Computed values

K2CaH3F (Immm) ((001) plane strained biaxially by +1%) was studied in DD-r²SCANH, where its theoretical energy band gap equals 6.41 eV.
LiTaSe3 (R3c) was studied in HISS (remark: doubtful: the cells may differ in a second way, such as a distortion that only some of them made, so their differences needn't come from the stated change), where its theoretical energy band gap equals 1.51 eV.
YVO4 (P2/c) (on the lattice of InVO4) was studied in HLE17, where its theoretical energy band gap equals 2.21 eV. When unstrained YVO4 (I41/amd) is measured, the optical gap is 4.0 eV (absorption edge, approximate).
MgB2SiO6 (R-3) was studied in DD-PBE0, where its theoretical energy band gap equals 9.62 eV.
Within HISS, alpha-stannous sulfide is found to have a theoretical energy band gap of 1.54 eV. In experiments on SnS (Pnma), the band gap is 1.05 eV (alpha-SnS, orthorhombic Pnma).
Within N12-SX, RbPtO6I (P312) is found to have a theoretical energy band gap of 3.90 eV.
Within DFT (r2SCAN), Zr6C2B (P-31m) (on the lattice of Zr6C2N) is found to have a theoretical energy band gap of 0.00 eV.
VNbC2 (P-6m2) was studied in hybrid DFT (HSE06), where its theoretical energy band gap equals 0.00 eV.
HfSiC2 (P6_3mc) (under 2.5 GPa pressure) was studied in hybrid DFT (HSE06), where its theoretical energy band gap equals 1.77 eV.
SrBrCl (F-43m) was studied in GLLB-SC, where its theoretical energy band gap equals 8.34 eV.
Cs2ZnCl2F3 (Cmmm) was studied in DFT (PBEsol), where its theoretical energy band gap equals 0.00 eV.
Within DFT (PBEsol), WMoGeSi3 (P4/mmm) is found to have a theoretical energy band gap of 0.00 eV.
Rb2LiTlCl6 (Fm-3m) was studied in TASK, where its theoretical energy band gap equals 2.67 eV.
Pt2NiAl (P4/mmm) was studied in HSE12, where its theoretical energy band gap equals 0.00 eV.
Cd2HgZn3S6 (P3m1) (biaxially strained by +2% in the (10-10) plane, cell otherwise fixed) was studied in HSEsol+SOC, where its theoretical energy band gap equals 1.57 eV.
Within hybrid DFT (HSE06), Ag2HgGeS3Te (Cm) ((001) plane strained biaxially by -1.5%) is found to have a theoretical energy band gap of 0.89 eV.